DFT results

LDA predicts that K2Ga3 (I4/mmm) has a calculated band gap of 0.2 eV.
HSE06 predicts that the (100) surface of YTaO4 (I-4m2) (8.0 Å film) has a calculated band gap of 5.0 eV. In experiments on bulk YTaO4 (phase not stated), the optical gap is 5.0 eV (luminescence excitation spectrum).
HSE06@PBE predicts that zirconium dioxide (ZrO2) (P42/nmc) has a calculated band gap of 6.1 eV. In the lab, it shows a band gap of 5.8 eV (tetragonal).
GW (G0W0@PBE) predicts that W3MoSe4S4 (Pm) has a calculated band gap of 1.2 eV.
HSE06@PBE predicts that the alpha-gallium(III) oxide(0001) surface (6.7 Å film) has a calculated band gap of 4.9 eV. Measurements on bulk Ga2O3 (α, corundum, R-3c) find a band gap of 5.1 eV.
revTPSS predicts that the (10-10) surface of SnSi3 (P-3m1) (10.5 Å film, hydrogen-capped) has a calculated band gap of 0.3 eV.
r2SCAN gives HfSnSe4 (C2/m) a calculated band gap of 0.6 eV.
PBEsol predicts that HfLiGa (P-6m2) has a calculated band gap of 0.0 eV.
PBE0@PBE predicts that BiSbSTe2 (R3m) has a calculated band gap of 0.5 eV.
PBE predicts that YAgAu3In (R3m) has a calculated band gap of 0.0 eV.
PBEsol predicts that the rock-salt hafnium monocarbide(001) surface (Fm-3m) (11.5 Å film) has a calculated band gap of 0.0 eV.
HSE06@PBE gives germanium phosphide (GeP) (C2/m) a calculated band gap of 0.7 eV. Measurements on it find a band gap of 0.9 eV.
LDA gives the anosovite-type tantalum(V) nitride(001) surface (5.1 Å film) a calculated band gap of 0.6 eV.
PBE gives the HfSnS4(110) surface (Imma) (10.4 Å film) a calculated band gap of 1.1 eV.
LDA gives the Zn2SSe(11-20) surface (R3m) (7.8 Å film) a calculated band gap of 2.5 eV.
PBEsol predicts that the IrGe(010) surface (Pnma) (3.6 Å film) has a calculated band gap of 0.0 eV. In experiments on bulk IrGe (B13, MnP type, Pnma), the band gap is 0 eV (a metal, no gap).